First-principles data

Crystal & Space group & Case & expt. & Theory & V/N [A^3/atom] \\
\hline
Pd4GeSi & P4/mmm & - & - & HISS & 15.7 \\
LaPdGe & I41md & - & - & r2SCAN+rVV10 & 22.9 \\
ScTiAg$_{8}$ & P4/m & - & - & r2SCAN+SOC & 17.2 \\
Ti$_{4}$Si$_{3}$Ge & Cmmm & - & - & r²SCAN & 14.8 \\
SiGeO$_{4}$ & I$\bar{4}$m2 & - & - & rigid-ion Morse (force field) & 9.6 \\
InGa$_{2}$As$_{3}$ & C2/m & - & - & r²SCAN & 24.9 \\
LaSc$_{3}$S$_{4}$ & Pm$\bar{3}$m & -1.5% equibiaxial strain in (001) & - & GGA-PBEsol & 18.9 \\
CaFeOS & P2$_{1}$ & -2.4% equibiaxial strain in (100) & unstrained CaFeOS (P63mc): volume 17.29 Å³/atom (293 K, diffraction) & GGA-PBEsol & 16.1 \\